Calculated properties

Q: What does DFT (PBEsol) give for ZnMg$_2$N$_2$ in I4/mmm (at 4 GPa)?
A: The V/N is 11.5 Å³/atom.

Q: What does r²SCAN+D4 give for InLuFr$_2$I$_6$ in Fm-3m?
A: The V/N is 48.8 Å³/atom.

Q: What does MACE-MPA-0 (machine-learned potential) give for GeSi$_{10}$C in P3m1?
A: The V/N is 19.1 Å³/atom.

Q: What does HSE06 hybrid DFT give for Ta3W6NbNi2 in Immm?
A: The V/N is 15.7 Å³/atom.

Q: What does PET-OMAD-S (machine-learned potential) give for Cu$_2$ZrGe in Fm-3m?
A: The V/N is 14.7 Å³/atom.

Q: What does HSE06 hybrid DFT give for W$_2$TiC$_2$ in Immm?
A: The V/N is 11.6 Å³/atom.

Q: What does DFT (PBEsol) give for AgH$_3$N$_3$C$_3$O$_3$Cl in R3m?
A: The V/N is 13.4 Å³/atom.

Task: estimate the PET-MAD-S 1.6 (machine-learned potential) result for Ti$_4$N in Pm-3m.
Answer: V/N 14.5 Å³/atom

Task: estimate the PET-MAD-S 1.6 (machine-learned potential) result for PbK$_6$GeSe$_6$ in Cm.
Answer: V/N 33.7 Å³/atom

Q: What does SCAN+rVV10 give for MoSnS$_2$Se$_2$ in P-6m2?
A: The V/N is 21.6 Å³/atom.

Q: What does DFT (PBEsol) give for AgK$_3$Rb$_2$O$_2$Te in Pmm2?
A: The V/N is 30.8 Å³/atom.

Task: estimate the DFT (PBEsol) result for LaRh3B in Pm-3m.
Answer: V/N 15.1 Å³/atom
When it is measured, the volume is 15.42 Å³/atom (diffraction).

Q: What does MACE-MPA-0+D3(BJ) (machine-learned potential) give for CaRbSbCl$_6$ in P312?
A: The V/N is 33.7 Å³/atom.

Q: What does SevenNet-l3i5 (machine-learned potential) give for SrHOBr in P6$_3$mc?
A: The V/N is 20.8 Å³/atom.

Task: estimate the PET-MAD-S 1.6+D3(BJ) (machine-learned potential) result for PdSe$_2$I$_6$ in P-1 (at 4 GPa).
Answer: V/N 30.7 Å³/atom

Q: What does r2SCAN meta-GGA give for In$_2$Co$_2$LaB in P4/mmm?
A: The V/N is 17.4 Å³/atom.

Task: estimate the DFT (PBEsol) result for monoclinic NbAlO$_4$.
Answer: V/N 11.8 Å³/atom

Q: What does BEEF-vdW give for Al$_3$Nb in R-3m?
A: The V/N is 15.9 Å³/atom.

Task: estimate the rVV10 result for CrNi$_2$S$_4$ in I-42m.
Answer: V/N 18.8 Å³/atom

Q: What does PET-OMat-S (machine-learned potential) give for SnAl$_2$Te in I-42d?
A: The V/N is 31.1 Å³/atom.

Task: estimate the r2SCAN meta-GGA result for RuSi in Pnma.
Answer: V/N 13.5 Å³/atom

Task: estimate the r²SCAN+SOC result for CaZrSb in P4/nmm.
Answer: V/N 26.8 Å³/atom

Q: What does vdW-DF3-opt2 give for GeSiC in Imm2 (-1.5% uniaxial strain along [100])?
A: The V/N is 14.3 Å³/atom.

Q: What does PET-OMat-S (machine-learned potential) give for AuIr$_2$ScB$_2$ in Cmmm?
A: The V/N is 13.8 Å³/atom.